Computed values

When germanium monotelluride (Pnma, no. 62) is calculated with r2SCAN+rVV10, the formation energy per atom is -0.02 eV per atom. Experiment gives GeTe (R3m) a formation enthalpy of -49.6 kJ/mol (at 298 K).
When Au2In (Fd-3m, no. 227) is calculated with DFT-LDA, the formation energy per atom is -0.05 eV per atom.
When Mg4AsPN6 (Cm) is calculated with vdW-DF-cx (remark: doubtful: it includes the strain energy of another functional's geometry), the formation energy per atom is -0.91 eV per atom.
We ran SCAN+rVV10 on silicon ditelluride (I-42d, no. 122) and found that its formation energy per atom is -0.03 eV per atom.